MACE-MPA-0 (machine-learned potential) gives HfTiO4 (space group Pmn21) (-3.6% biaxial strain in the (010) plane, other dimensions held) an elastic strain energy of 27.45 meV per atom and a mean in-plane normal stress in the tension-positive convention of -5.003 GPa. SCAN predicts that Al5Nb3 (space group Pmmm) (remark: doubtful: it includes the strain energy of another functional's geometry) has an enthalpy of formation of -0.37 eV atom⁻¹. PET-OMat-S (machine-learned potential) gives TiTaSi4 (space group P21/m) (P21/m order with 33% unlike pairs) a cell volume per atom of 14.7 Å^3/atom. GFN1-xTB (tight binding) gives 3C-silicon carbide (ε = +3% along [110], all other strain components zero) (remark: without LO-TO splitting) a highest phonon wavenumber at q = 0 (without LO–TO splitting) of 674 cm-1. In experiments on unstrained SiC (3C (zinc blende), F-43m), the highest zone-centre phonon is 797.5 cm⁻¹ (292 K, FTIR reflectance). GGA-PBE gives K4Co7Pb2 (space group R-3m) a unit-cell edge length a of 6.398 Å and a c of 28.45 Å. MACE-MPA-0 (machine-learned potential) predicts that ordered In0.5Ga0.5Sb (space group Cm) (Cm-type ordering) has an energy relative to the P1 ordering of 6.500 meV per atom. GGA-PBEsol gives LaRu2Si2 (space group I4/mmm) a cell volume per atom of 17.4 Å^3/atom. GGA-PBEsol gives A-type Lu2O3 (space group P-3m1) (+1.5% biaxial strain in the (0001) plane) a lowest zone-center optical phonon frequency (negative if imaginary) of 101.2 cm-1. r²SCAN+D4 gives P-gold(I) bromide a lowest zone-center optical phonon frequency (negative if imaginary) of 19.76 cm-1. PBE+U predicts that V4Mn3SrO12 (space group C2/m) has a largest single-site spin moment (m_max) of 4.540 μ_B. GFN1-xTB (tight binding) predicts that ordered Si0.5Ge0.5 (space group Pmma) ((010) plane strained biaxially by -3%) has a cell volume per atom of 22.3 Å^3/atom. GGA-PBEsol predicts that NiTaSi (space group F-43m) has an elastic Debye temperature θD of 381.2 K. PBE+D3(BJ) gives ordered In0.5Al0.5Sb (space group P-4m2) (ε = +1% along [100], all other strain components zero) (remark: without LO-TO splitting) a highest phonon wavenumber at q = 0 (without LO–TO splitting) of 309 cm-1. LAK predicts that PdCoF4 (space group Cmmm) (remark: doubtful: the run may have ended in a false, metastable or unconverged electronic or spin state) has a mean density of states in a window of roughly ±0.2 eV centred on EF of 1.718 states/eV per atom, an electron spin polarization in an energy window around EF of -23.52 % and a largest single-site spin moment (m_max) of 2.879 μ_B. GGA-PBEsol gives ordered Cd0.5Zn0.5MoO4 (space group P2) ((100) plane strained biaxially by -0.8%) (remark: doubtful) an orientationally averaged effective hole mass (harmonic average) of 1.066 m₀. GGA-PBE gives a 2D sheet of manganese sulfide a work function Φ of 4.84 eV. GGA-PBE gives zirconium silicate (space group Cmmm) a G_VRH of 121.0 GPa and a Young's modulus (Voigt–Reuss–Hill average) of 309.0 GPa. In experiments on ZrSiO4 (phase not stated), the shear modulus is 109 GPa (isotropic average). In experiments on ZrSiO4 (zircon, I41/amd), the Young's modulus is 165 GPa (ceramic, 298 K). r²SCAN predicts that ZnKP (space group P63/mmc) ((0001) plane strained biaxially by -1%) has a cell volume per atom of 23.6 Å^3/atom. In the lab, unstrained ZnKP (P63/mmc) shows a volume of 24.48 Å³/atom (diffraction). r²SCAN gives gallium phosphate (space group I-4) ([110] axis strained uniaxially by +3.6%) (remark: doubtful) an orientationally averaged effective hole mass (harmonic average) of 4.956 m₀. r²SCAN gives cesium fluoride (space group F-43m) a computed minimum vertical band gap of 5.696 eV. PET-OMat-S (machine-learned potential) gives ordered AuGa0.5Al1.5 (space group Pmmm) an incompressibility of 81 GPa. HSE gives ScAgCs2Cl6 (space group P4/mmm) (remark: doubtful: the gap is so narrow that the bands may be crossed or inverted) a computed minimum vertical band gap of 1.598 eV. PET-MAD-S 1.6 (machine-learned potential) predicts that WMoAl10 (space group P312) has an incompressibility of 127 GPa. SCAN gives Zn2PbMgTe4 (space group P-4m2) an average electron effective mass of 0.25 m₀. PET-OMat-S+D3(BJ) (machine-learned potential) gives GaBNP (space group P-6m2) (+1% biaxial strain in the (0001) plane, other dimensions held) a lowest zone-center optical phonon frequency (negative if imaginary) of -59.22 cm-1. GW (G₀W₀@PBE) predicts that wurtzite boron arsenide has a computed VBM–CBM gap of 1.73 eV. In the lab, BAs (zincblende, F-43m) shows a band gap of 1.82 eV. LDA (VWN) gives W3GeSi5 (space group Cm) a computed VBM–CBM gap of 0.00 eV. PW91 gives In3GaAl2Sb6 (space group P-4m2) (remark: doubtful: the gap is so narrow that the bands may be inverted) an orientationally averaged effective hole mass (harmonic average) of 0.050 m₀. GFN1-xTB (tight binding) predicts that SnSi5C6 (space group C2) has an orientationally averaged effective hole mass (harmonic average) of 0.793 m₀. GGA-PBE gives orthorhombic perovskite strontium zirconate (space group Pnma) (ε = +1.5% along [010], all other strain components zero) a computed VBM–CBM gap of 3.76 eV. MACE-MPA-0 (machine-learned potential) gives In4PN3 (space group P-43m) a cell volume per atom of 18.0 Å^3/atom. MACE-MPA-0 (machine-learned potential) predicts that BaCuZrO4 (space group I4mm) (at 2 GPa) has a cell volume per atom of 13.8 Å^3/atom.